First-principles data

formula  symmetry  case  method  result  lab value
SrCdF4  R-3m  at 4 GPa  PBEsol  lattice constant a 3.902 Å; lattice constant c 19.01 Å; density 5.487 g/cm³; mean distance to the nearest neighbour 2.334 Å; shortest distance from Sr to its first shell of neighbours 2.418 Å; longest distance from Sr to its first shell of neighbours 2.464 Å  -
trigonal BaF6FeNa  No. 163  -  PBE+U  lattice constant a 5.698 Å; lattice constant c 10.83 Å  -
RbCuMnS2  I-4m2  -1.5% biaxial strain in the (001) plane  PBE  lattice constant a 3.940 Å; lattice constant c 13.99 Å; density 4.101 g/cm³; mean distance to the nearest neighbour 2.631 Å; shortest distance from S to its first shell of neighbours 2.417 Å; longest distance from S to its first shell of neighbours 2.417 Å  -
Au2GaAlS4  I-4  -  PBE  lattice constant a 5.667 Å; lattice constant c 10.72 Å; density 5.971 g/cm³; mean distance to the nearest neighbour 2.351 Å  -
Rb2KNiF5  P4/mbm  -  PBE+U  lattice constant a 7.416 Å; lattice constant c 6.510 Å  -
orthorhombic ordered WGe0.5Si1.5  No. 65  under uniaxial strain of -2% in the [100] direction  PBEsol  lattice constant a 6.329 Å; lattice constant b 15.86 Å; lattice constant c 3.247 Å; density 10.69 g/cm³; mean distance to the nearest neighbour 2.610 Å; shortest distance from W to its first shell of neighbours 2.597 Å  -
tetragonal Al6Co  No. 139  -  PBEsol  lattice constant a 2.782 Å; lattice constant c 26.73 Å; density 3.545 g/cm³; mean distance to the nearest neighbour 2.640 Å  -
trigonal P2PbSi  No. 156  -1.6% isotropic strain within the (0001) plane  PBE+D3(BJ)  lattice constant a 3.661 Å; lattice constant c 8.503 Å; density 5.000 g/cm³; mean distance to the nearest neighbour 2.336 Å; shortest distance from Pb to its first shell of neighbours 2.619 Å; longest distance from Pb to its first shell of neighbours 2.619 Å  -
t-tellurium  -  -1.5% isotropic strain within the (0001) plane  PBE+D3(BJ)  lattice constant a 4.245 Å; lattice constant c 6.044 Å; density 6.739 g/cm³; mean distance to the nearest neighbour 2.923 Å; shortest distance from Te to its first shell of neighbours 2.923 Å; longest distance from Te to its first shell of neighbours 2.923 Å  unstrained Te (hexagonal, P3121): a = 4.457, c = 5.927 Å; unstrained Te (hexagonal-rhombohedral, P3121): density = 6.24 g/cm³ (293 K)
Mn3Co20C6  Fm-3m  -  PBE  lattice constant a 10.33 Å  -
Nb2CoCuSn2  P3m1  +3% uniaxial strain along [1-100]  PBEsol  lattice constant a 4.436 Å; lattice constant c 5.902 Å; density 9.188 g/cm³; mean distance to the nearest neighbour 2.613 Å; shortest distance from Cu to its first shell of neighbours 2.533 Å; longest distance from Cu to its first shell of neighbours 2.900 Å  -
orthorhombic AsB3InN3  No. 25  P = 2 GPa  PBE+D3(BJ)  lattice constant a 2.607 Å; lattice constant b 6.254 Å; lattice constant c 8.059 Å; density 3.338 g/cm³; mean distance to the nearest neighbour 1.552 Å; shortest distance from In to its first shell of neighbours 2.210 Å  -
tetragonal HfO6Pb2Ti  No. 107  -  PBEsol  lattice constant a 5.669 Å; lattice constant c 8.212 Å; density 9.270 g/cm³; mean distance to the nearest neighbour 2.059 Å  -
hexagonal Al3Ir2Mn3  No. 187  under uniaxial strain of -2% in the [0001] direction  PBE  lattice constant a 4.260 Å; lattice constant c 7.647 Å; density 8.707 g/cm³; mean distance to the nearest neighbour 2.479 Å; shortest distance from Al to its first shell of neighbours 2.460 Å; longest distance from Al to its first shell of neighbours 2.796 Å  -
monoclinic ordered Hf0.5Ti0.5I4  No. 3  under uniaxial strain of -0.5% in the [010] direction  PBE+D3(BJ)  lattice constant a 6.905 Å; lattice constant b 8.199 Å; lattice constant c 7.069 Å; density 5.424 g/cm³; mean distance to the nearest neighbour 2.713 Å; shortest distance from I to its first shell of neighbours 2.582 Å  -
rhombohedral ordered AlP0.5As0.5  No. 160  under uniaxial strain of +3% in the [0001] direction  PBE  lattice constant a 3.950 Å; lattice constant c 20.04 Å; density 2.942 g/cm³; mean distance to the nearest neighbour 2.431 Å; shortest distance from Al to its first shell of neighbours 2.419 Å; longest distance from Al to its first shell of neighbours 2.523 Å  -
rhombohedral MoSTe  No. 160  +2.4% isotropic strain within the (0001) plane  PBE+D3(BJ)  lattice constant a 3.407 Å; lattice constant c 18.84 Å; density 6.721 g/cm³; mean distance to the nearest neighbour 2.534 Å; shortest distance from S to its first shell of neighbours 2.439 Å; longest distance from S to its first shell of neighbours 2.439 Å  -
CoMnV2O7  C2  +1.5% uniaxial strain along [010]  PBEsol  lattice constant a 6.202 Å; lattice constant b 8.581 Å; lattice constant c 4.993 Å; density 4.195 g/cm³; mean distance to the nearest neighbour 1.780 Å; shortest distance from O to its first shell of neighbours 1.688 Å  -
CsCl-type RuSi  Pm-3m  -  PBE  lattice constant a 2.939 Å; density 8.444 g/cm³; mean distance to the nearest neighbour 2.546 Å; shortest distance from Si to its first shell of neighbours 2.546 Å; longest distance from Si to its first shell of neighbours 2.546 Å  a = 2.9 Å (α, CsCl type), density = 8.5 g/cm³ (β, B2)
orthorhombic Al2InP3  No. 25  -2.4% isotropic strain within the (010) plane  PBE  lattice constant a 3.896 Å; lattice constant b 12.19 Å; lattice constant c 5.511 Å; density 3.320 g/cm³; mean distance to the nearest neighbour 2.390 Å; shortest distance from Al to its first shell of neighbours 2.347 Å  -
monoclinic C3N5Zr8  No. 8  -  PBEsol  lattice constant a 10.79 Å; lattice constant b 3.251 Å; lattice constant c 11.26 Å; density 7.137 g/cm³; mean distance to the nearest neighbour 2.283 Å; β of the conventional cell 100.0 °  -
trigonal bismuth triiodide  No. 147  -  PBE+D3(BJ)  lattice constant a 7.502 Å; lattice constant c 22.21 Å; density 5.426 g/cm³; mean distance to the nearest neighbour 3.088 Å  a = 7.498, c = 20.676 Å (diffraction); BiI3 (hexagonal, R-3): density = 5.8 g/cm³ (298 K)
monoclinic O5TiW  No. 6  P = 5 GPa  r²SCAN  lattice constant a 6.099 Å; lattice constant b 3.685 Å; lattice constant c 7.227 Å; density 6.379 g/cm³; mean distance to the nearest neighbour 1.852 Å  -
tetragonal MgO2Sn  No. 99  P = 2 GPa  PBE+D3(BJ)  lattice constant a 3.841 Å; lattice constant c 4.306 Å; density 4.575 g/cm³; mean distance to the nearest neighbour 2.049 Å; mean distance from the Mg site to its 4 nearest neighbours 1.997 Å  -